First-principles data

Formula  Symmetry  System  Method  Electron affinity [eV]  experimental value
cadmium(II) sulfide  #160  (11-20) facet, 8.2 Å thick film  r²SCAN  4.1  CdS (P63mc): electron affinity = 4.8 eV (single crystal, photoemission)
AuAsO4  #82  (100) facet, 9.0 Å thick film  GGA-PBEsol  6.1  -
Y2HfO5  Cmcm  (001) surface, 5.4 Å film  GGA-PBEsol  1.4  -
Fr2HgF2Cl2  I4/mmm  (100) surface, 9.9 Å film  HSE  2.5  -
InAlPSb  #156  (11-20) facet, 8.5 Å thick film  HISS  3.6  -
K4InBr5  #87  (001) facet, 13.1 Å thick film  GGA-PBEsol  1.5  -
Ba2CdBi2  Cmc21  (100) surface, 5.0 Å film  GGA-PBEsol  1.8  -
Y2NiF8  #12  (001) facet, 8.6 Å thick film  GGA-PBEsol  3.9  -